Calculated properties

We ran r²SCAN on Al15MgCu4Li13Se7S25 (space group P1) and found that its bulk modulus is 53 GPa.

When OsRuSi2 (space group P2_1) is calculated with r²SCAN, the bulk modulus is 225 GPa.

When orthorhombic KSCN is calculated with r2SCAN+rVV10, the bulk modulus is 22 GPa.

We ran r²SCAN on Ni4TiAs2 (space group P4_2/mnm) and found that its bulk modulus is 181 GPa.

We ran r²SCAN on Ir5OsRuW5 (space group P2/m) and found that its bulk modulus is 362 GPa.

When Au2LaCsAs2 (space group P6_3/mmc) is calculated with r²SCAN, the bulk modulus is 49 GPa.

We ran r2SCAN+U on AlFeZn4O7 (space group P2/m) and found that its bulk modulus is 58 GPa.

When W2VAlO10 (space group P-4) is calculated with r²SCAN, the bulk modulus is 39 GPa.

When FeNi19O20 (space group C2/m) is calculated with r2SCAN+U, the bulk modulus is 211 GPa.

We ran r²SCAN on YMgAlGeO6 (space group C2) and found that its bulk modulus is 126 GPa.

We ran r²SCAN on Ti9C6Bi2 (space group P-31m) and found that its bulk modulus is 136 GPa.

We ran r²SCAN on Pd9Si2 (space group Pnma) and found that its bulk modulus is 178 GPa.

When TaNi4Pb (space group P4/nmm) is calculated with r²SCAN, the bulk modulus is 81 GPa.

When Mg8Hg2AlMoTe12 (space group P1) is calculated with r2SCAN+rVV10, the bulk modulus is 39 GPa.

We ran r²SCAN on Ir5Ge3 (space group Pbam) and found that its bulk modulus is 225 GPa.

We ran r²SCAN on Ni2Zr3Sc3 (space group Pmc2_1) and found that its bulk modulus is 87 GPa.

When Sn3Rh2S3 (space group R-3) is calculated with r2SCAN+rVV10, the bulk modulus is 108 GPa.

We ran r²SCAN on CuNbO3 (space group C2/m) and found that its bulk modulus is 52 GPa.

When Ti2AgC (space group R-3m) is calculated with r²SCAN, the bulk modulus is 128 GPa.

We ran r2SCAN+rVV10 on 2H-MoTe2 (space group P6_3/mmc) and found that its bulk modulus is 40 GPa. When it is measured, the bulk modulus is 39.4 GPa (by x-ray diffraction under pressure, on a powder).

When Al2Zn3Ni6Ge3 (space group Ia-3) is calculated with r²SCAN, the bulk modulus is 153 GPa.

We ran r2SCAN+rVV10 on SrGe2 (space group P-3m1) and found that its bulk modulus is 54 GPa.

We ran r²SCAN on Nd2Ge3O9 (space group P-1) and found that its bulk modulus is 155 GPa.

When HfSnO4 (space group Cmmm) is calculated with r²SCAN, the bulk modulus is 216 GPa.

We ran r²SCAN on TcMn15N16 (space group Im-3m) and found that its bulk modulus is 216 GPa.

We ran GGA-PBEsol on SmYGe2 (space group Pmn21) and found that its bulk modulus is 86 GPa.

We ran r2SCAN+rVV10 on Re2MgCu2Cl12 (space group P2) and found that its bulk modulus is 22 GPa.

When Al2Tl4SiTe2S5 (space group P-1) is calculated with r²SCAN, the bulk modulus is 14 GPa.

We ran r²SCAN on MgLa3LiO6 (space group R-3c) and found that its bulk modulus is 124 GPa.

We ran r²SCAN on Ta3BiO9 (space group Pnma) and found that its bulk modulus is 160 GPa.

We ran r²SCAN on TaCoSr2O6 (space group P6_3/mmc) and found that its bulk modulus is 171 GPa.

When MgSiTe3 (space group P-1) is calculated with GGA-PBEsol, the bulk modulus is 32 GPa.